Computed values

orthorhombic NbRuMo$_4$ [Cmmm]; r2SCAN; volume: 15.7 Å³ per atom
trigonal CoAg$_2$CuSn$_4$ [P3m1]; PBEsol; formation energy: -0.02 eV per atom
cubic AsTe [Fm$\bar{3}$m], +2.4% [001]/[110] shear strain; LDA; density of states within about 0.2 eV of the Fermi level: 0.495 states/eV per atom; mean Fermi velocity: 15.72 10⁵ m/s
ZnLi7 [Fm-3m]; PBEsol; density: 1.328 g/cm³; mean distance to the nearest neighbour: 2.932 Å; lattice constant a: 8.292 Å; mean distance from the Li site to its 12 nearest neighbours: 2.932 Å
tetragonal BaPdGa$_6$ [P4/mmm], +2% biaxial strain parallel to (001); r2SCAN; strain normal to the (001) plane: -1.426 %
triclinic HfZr$_2$S$_5$Te [P1], P1 site ordering, fraction of unlike pairs = 67%; rev-vdW-DF2; calculated band gap: 0.53 eV
WC-type WN; r²SCAN-L; density of states within about 0.2 eV of the Fermi level: 0.537 states/eV per atom; mean Fermi velocity: 6.797 10⁵ m/s
trigonal CdHgSTe [P3m1], under biaxial strain of +1.5% in the (11$\bar{2}$0) plane, other dimensions fixed; PBEsol; lowest optical phonon at the zone centre (negative if imaginary): 28.20 cm⁻¹
beta-TeO$_2$ [Pbca]; rev-vdW-DF2; calculated smallest direct gap: 2.050 eV [expt.: optical gap 3.7 eV (optical absorption)]
layered LiNbO$_2$, -3.6% strain along the [11$\bar{2}$0] axis, no transverse cell relaxation; r2SCAN; mean electron effective mass: 1.33 electron masses
monoclinic C$_5$H$_8$NO$_3$PS [P2$_1$/c], P = 3 GPa; HSE06+D3(BJ); calculated smallest direct gap: 3.740 eV
rhombohedral RbIn$_2$TiCl$_6$ [R3], +1.5% biaxial strain parallel to (0001); MS-B86bl; density of states within about 0.2 eV of the Fermi level: 0.498 states/eV per atom; spin polarisation near the Fermi level: 100 %; largest spin moment on one atom: 0.925 μB
trigonal Ga$_3$PBiSb [P3m1]; PET-OMat-S (machine-learned potential); elastic constant C44: 23.87 GPa; Poisson's ratio (Hill average): 0.263; longitudinal speed of sound in a polycrystal: 3.768 km/s; transverse speed of sound in a polycrystal: 2.137 km/s; elastic Debye temperature: 232.8 K
monoclinic Si$_2$HCl$_5$ [P2$_1$/c], +3.6% strain along the [001] axis, no transverse cell relaxation; LDA; hole mass (harmonic mean over directions): 3.342 m_e
Ti2MnSe3S3 [Cm]; LDA; density of states within about 0.2 eV of the Fermi level: 0.277 states/eV per atom; spin polarisation near the Fermi level: -21.66 %; largest spin moment on one atom: 2.894 μB
rhombohedral KNa$_2$YCl$_6$ [R3]; HSE06; volume: 28.8 Å³ per atom
tetragonal Pb$_2$AgCuS$_2$F$_2$ [P$\bar{4}$m2]; r2SCAN; hole mass (harmonic mean over directions): 0.940 m_e
hexagonal RaO [P6$_3$mc]; HSE06; volume: 28.2 Å³ per atom
orthorhombic PdPt [Amm2], with the lattice vectors of NiPt; PBEsol+DMFT; largest lasting moment of a d shell in the paramagnet: 0.073 μB; largest instantaneous moment of a d shell: 0.771 μB; mass enhancement of the quasiparticles: 1.056
MgPb3S4 [C2/m], +1% biaxial strain in the (001) plane; PET-OMat-S (machine-learned potential); energy relative to the unstrained cell: 1.384 meV/atom; mean in-plane stress, positive in tension: 0.886 GPa
cubic NbCoCu$_4$ [F$\bar{4}$3m], with the lattice vectors of NbIrCu$_4$; PET-OMat-S (machine-learned potential); shear modulus (Hill average): 54.77 GPa; Young's modulus (Hill average): 146.0 GPa; elastic constant C11: 236.6 GPa; elastic constant C12: 99.97 GPa; elastic constant C44: 47.22 GPa; Poisson's ratio (Hill average): 0.333
orthorhombic Ba$_6$Zn$_2$HgIn$_3$ [Immm]; HSE06; formation energy: -0.37 eV per atom
orthorhombic Ti$_2$PtAl$_3$ [Cmmm], +3% [100]/[010] shear strain; TM; density of states within about 0.2 eV of the Fermi level: 0.673 states/eV per atom
monoclinic Cu$_2$HgGeSeS$_2$Te [Cm]; PET-OMAD-S (machine-learned potential) (remark: without LO-TO splitting); highest zone-center phonon frequency: 316 cm⁻¹